DFT results

Q: What does PBE+D3 give for K2Sb2Al2O7 [P-3m1, No. 164] (strained +2.4% in shear between [1-100] and [0001])?
A: The theoretical min. direct gap is 3.599 eV.

Q: What does LDA give for intermetallic ZnTiBi2 [P3m1, No. 156] ((0001) in-plane biaxial strain of +2.4%)?
A: The theoretical min. direct gap is 0.657 eV.

Q: What does HSE06 give for ScGe2SbTe5 [P3m1]?
A: The theoretical min. direct gap is 0.654 eV.

Q: What does GFN1-xTB (tight binding) give for Ti3SiO8 [P2/m]?
A: The theoretical min. direct gap is 1.431 eV.

Task: estimate the PBEsol0 result for GeS [R3m] (+2% uniaxial strain along [0001], other dimensions held).
Answer: theoretical min. direct gap 0.982 eV
Experiment gives unstrained GeS (Pnma) a smallest direct gap of 1.59 eV (single crystal, 295 K, photoreflectance).

Q: What does GW (G0W0@PBE) give for strontium titanium oxide (SrTiO3) [R3m, No. 160]?
A: The theoretical min. direct gap is 3.816 eV.
Measurements on SrTiO3 (cubic perovskite) find a smallest direct gap of 3.75 eV (Γ-Γ).

Task: estimate the r2SCAN result for SnCdSe2 [R3m].
Answer: theoretical min. direct gap 1.111 eV

Task: estimate the PBE result for rutile-type CaBr2 [P42/mnm] (at 1 GPa).
Answer: theoretical min. direct gap 4.413 eV

Task: estimate the HSE03 result for magnesium zinc zirconium oxide (MgZnZr4O10) [Amm2, No. 38].
Answer: theoretical min. direct gap 5.849 eV

Task: estimate the PBE+D3(BJ) result for zinc lead oxide (ZnPb3O4) [P4mm, No. 99].
Answer: theoretical min. direct gap 1.766 eV

Task: estimate the PBEsol result for AlTaO4 [C2/c].
Answer: theoretical min. direct gap 3.299 eV

Q: What does PBE give for lutetium bismuth aluminum oxide (LuBiAl2O6) [R3, No. 146] ((0001) in-plane biaxial strain of -1.2%)?
A: The theoretical min. direct gap is 3.164 eV.